## tetragonal chromium monoboride, ε_[100] = -1%, uniaxial
CHGNet 0.3.0 (machine-learned potential) results
volume per atom: 8.3 Å³ per atom
measured: unstrained CrB (Cmcm): volume 8.55 Å³/atom (diffraction)

## lanthanum cobaltite (Imma), -3% isotropic strain within the (010) plane
DFT (PBEsol) results
volume per atom: 10.7 Å³ per atom
measured: unstrained LaCoO3 (Pm-3m): volume 11.15 Å³/atom (diffraction)

## Zn₃Hg₃SeTe₅ (P3m1)
r2SCAN meta-GGA results
volume per atom: 31.0 Å³ per atom

## Ni4SiGe3 (Pm), +0.5% uniaxial strain along [100]
SevenNet-0 (machine-learned potential) results
volume per atom: 13.3 Å³ per atom

## TiAl₂Ba₃O₈ (Cm), -0.5% isotropic strain within the (001) plane
MACE-MPA-0 (machine-learned potential) results
volume per atom: 15.5 Å³ per atom

## ordered Mg₀.₅Zn₀.₅O (P4/mmm), ε_[110] = -1.5%, uniaxial
DFT (PBEsol) results
volume per atom: 9.5 Å³ per atom

## Ge₂Si (I-4m2), +2% isotropic strain within the (110) plane
Tersoff (force field) results
volume per atom: 22.2 Å³ per atom

## MgZn3O4 (Cm)
DFT (PBEsol) results
volume per atom: 11.9 Å³ per atom

## FeCo (R-3m)
DFT (PBEsol) results
volume per atom: 10.8 Å³ per atom
measured: FeCo (Pm-3m): volume 11.66 Å³/atom (diffraction)

## rock salt scandium bismuthide (Fm-3m)
r2SCAN meta-GGA results
volume per atom: 27.2 Å³ per atom

## ordered In₀.₇₅Ga₀.₂₅N (Cm), +1.2% isotropic strain within the (100) plane
DFT (PBEsol) results
volume per atom: 14.6 Å³ per atom

## LuO₂ (P4/nmm)
SevenNet-l3i5 (machine-learned potential) results
volume per atom: 10.8 Å³ per atom

## ordered W₀.₅Mo₀.₅Se₂ (Pmma), +2% isotropic strain within the (100) plane
MACE-MPA-0+D3(BJ) (machine-learned potential) results
volume per atom: 21.2 Å³ per atom

## FeCaF₄ (I4/mcm), +2.4% isotropic strain within the (001) plane
MACE-MPA-0 (machine-learned potential) results
volume per atom: 13.8 Å³ per atom

## LiPt2Sn (Fm-3m)
r2SCAN meta-GGA results
volume per atom: 15.6 Å³ per atom

## HgMgHF₃ (Cmcm)
optB88-vdW results
volume per atom: 13.1 Å³ per atom

## TiV4Si3 (I4/mcm), +2.4% biaxial strain in the (001) plane
MACE-MPA-0 (machine-learned potential) results
volume per atom: 13.8 Å³ per atom

## beta-quartz silica, ε_[11-20] = +0.5%, uniaxial
PET-OMAD-S (machine-learned potential) results
volume per atom: 13.9 Å³ per atom
measured: unstrained SiO2 (P6222): volume 13.23 Å³/atom (diffraction)

## ordered Ba₀.₅Sr₀.₅HfO₃ (P4/mmm), ε_[100] = +0.8%, uniaxial
DFT (PBEsol) results
volume per atom: 14.1 Å³ per atom

## Ag2O3 (Pn-3m)
DFT-LDA results
volume per atom: 12.0 Å³ per atom
measured: Ag2O3 (Fdd2): volume 12.36 Å³/atom (diffraction)

## CoTiSi (P-62m), +0.5% isotropic strain within the (0001) plane
r2SCAN meta-GGA results
volume per atom: 12.8 Å³ per atom

## Sr2TiRuO6 (I4/m), +1.2% biaxial strain in the (001) plane
SevenNet-0 (machine-learned potential) results
volume per atom: 12.5 Å³ per atom

## ScInAl2N4 (P3m1), at 4.5 GPa
DFT (PBE) results
volume per atom: 12.7 Å³ per atom

## diamond-cubic germanium
DFT-LDA results
volume per atom: 22.2 Å³ per atom
measured: volume 22.63 Å³/atom (diffraction)

## Sr2ZrTiO6 (P4/mmm)
r2SCAN meta-GGA results
volume per atom: 13.1 Å³ per atom

## SnPbSe₂ (R-3m)
DFT (PBE) results
volume per atom: 28.9 Å³ per atom

## TaNb2AsO10 (Pm), -3% uniaxial strain along [010]
DFT (PBEsol) results
volume per atom: 13.1 Å³ per atom

## WMoIrCu (Pmm2)
DFT (PBEsol) results
volume per atom: 14.1 Å³ per atom

## beta-silicon nitride (P6₃/m)
DFT (PBE) results
volume per atom: 10.7 Å³ per atom
measured: volume 10.40 Å³/atom (295 K, diffraction)

## Ti3W2VN6 (Amm2)
r2SCAN meta-GGA results
volume per atom: 9.6 Å³ per atom

## NbMo₂N₃ (P-6), ε_[0001] = +1.5%, uniaxial
r2SCAN meta-GGA results
volume per atom: 11.1 Å³ per atom

## wurtzite cadmium sulfide (P6₃mc)
PET-MAD-S 1.6 (machine-learned potential) results
volume per atom: 25.4 Å³ per atom
measured: volume 25.12 Å³/atom (diffraction)